Computed values

PtIr2Cu3 (P-6m2, No. 187), (0001) in-plane biaxial strain of +0.75% by MACE-MPA-0 (machine-learned potential) (remark: without LO-TO splitting) -> top zone-centre optical mode 212 cm-1
Ba2CdF6 (P-3m1, No. 164) by GGA-PBEsol -> heat of formation -3.27 eV/atom
MgLaScCd (F-43m, No. 216) by HSE06 -> average volume per atom 26.9 Å³/atom
2H-Ge, +2% [1-100] uniaxial strain by r²SCAN -> frequency of the lowest Γ-point optical mode (negative values denote imaginary frequencies) 56.38 cm-1
Sr2Ag2AsPO8 (Amm2), -1% uniaxial strain along [010] by GGA-PBEsol -> average volume per atom 14.3 Å³/atom
ZnAl2O4 spinel (Fd-3m, No. 227) by SCAN0 -> calculated direct gap E_g,dir 7.128 eV
RbMg4P2As (P4/mmm) by LDA -> m_e* 0.35 m0
Sc3TiGa2Co6 (Immm, No. 71) by PET-OMat-S (machine-learned potential) -> average volume per atom 13.6 Å³/atom
Nb2CrFe (Fm-3m, No. 225) by GGA-PBEsol -> electronic density of states near the Fermi level (within about 0.2 eV) 0.659 states/eV per atom, Hill-averaged shear modulus G_H 85.54 GPa, Young's modulus (Voigt–Reuss–Hill average) 228.5 GPa, second-order elastic constant C11 422.9 GPa, second-order elastic constant C12 135.7 GPa, second-order elastic constant C44 59.65 GPa
CaZn2P2 (P-3m1, No. 164), +4.5% [11-20] uniaxial strain by r²SCAN (remark: without LO-TO splitting) -> top zone-centre optical mode 303 cm-1
BaCdOSe (P63mc, No. 186) by HSE06 (remark: doubtful: it includes the strain energy of another functional's geometry) -> heat of formation -1.79 eV/atom
Sc2ZnGa (P4/mmm, No. 123) by HSE06 -> calculated energy gap 0.00 eV
In2AlAsSb2 (I-4m2, No. 119) by MACE-MPA-0 (machine-learned potential) -> heat of formation -0.17 eV/atom
PbCd2SeS2 (Cm, No. 8) by r²SCAN -> mean clamped-ion dielectric constant 6.158, mean long-wavelength refractive index 2.482
Ta4Pt (C2/m, No. 12) by GGA-PBEsol -> aggregate shear-wave velocity V_S 2.078 km/s, Debye temperature from elastic constants 270.6 K
Na3LuCl6 (R3, No. 146) by r²SCAN+SOC -> heat of formation -2.30 eV/atom
stannite Ag2ZnSnTe4 by r²SCAN+D3(BJ)-ATM -> average volume per atom 31.7 Å³/atom
Sc2Fe2Al (Immm) by MACE-MPA-0 (machine-learned potential) -> heat of formation -0.29 eV/atom
LiSiNO (Pmmn, No. 59) by MACE-MPA-0+D3(BJ) (machine-learned potential) -> Hill-averaged shear modulus G_H 155.9 GPa, Young's modulus (Voigt–Reuss–Hill average) 361.1 GPa, Poisson's ratio ν_H in the Hill approximation 0.158, polycrystalline longitudinal elastic wave velocity v_l 10.44 km/s, aggregate shear-wave velocity V_S 6.654 km/s, Debye temperature from elastic constants 1104 K
zinc blende ZnTe by GGA-PBEsol -> direction-averaged lattice contribution to the thermal conductivity at 300 K 21.90 W/m·K, isotopically pure lattice thermal conductivity κ_pure at 300 K, averaged over x, y and z 23.10 W/m·K; vs experiment: thermal conductivity = 0.18 W/(cm K) (300 K, lattice part)
Pt5Mg (P4/mmm, No. 123), lattice parameters set to Pt5Ag values by GGA-PBEsol -> electronic density of states near the Fermi level (within about 0.2 eV) 1.227 states/eV per atom
LiTaOsPb (F-43m) by WC -> bulk modulus B_0 172 GPa
Sc4Al3N7 (R3m) by HSE12s -> calculated energy gap 1.50 eV
Nb2MoCo (P4/mmm, No. 123) by SevenNet-l3i5 (machine-learned potential) -> bulk modulus B_0 205 GPa
Ag2CdSnS4 (Pm), +4.5% uniaxial strain along [100], other dimensions held by HSE12s -> calculated energy gap 0.58 eV
antiperovskite Ca3NSb, under 3 GPa pressure by HSE06@PBE -> calculated direct gap E_g,dir 1.251 eV
Sc6Ni2PdZn3 (Cmmm, No. 65) by PET-OMat-S (machine-learned potential) -> bulk modulus B_0 84 GPa
PTe (I4/mmm) by LDA -> heat of formation 0.22 eV/atom
fcc Au, +1.5% [001] uniaxial strain by GGA-PBEsol (remark: doubtful: the k-mesh, or the interpolation on it, may be too coarse) -> electrical resistivity at 300 K 2.4 μΩ·cm; vs experiment: unstrained Au (Fm-3m): resistivity = 2.21 μΩ cm (at 293 K)
KRbAg2ZrTe4 (P2) by HSE06 -> calculated direct gap E_g,dir 2.133 eV
MgSn2S2Se (Immm, No. 71) by r²SCAN+rVV10 -> average volume per atom 23.0 Å³/atom
RbPtO6I (P312, No. 149), (11-20) in-plane biaxial strain of -1.6% by HSE06 -> calculated energy gap 3.88 eV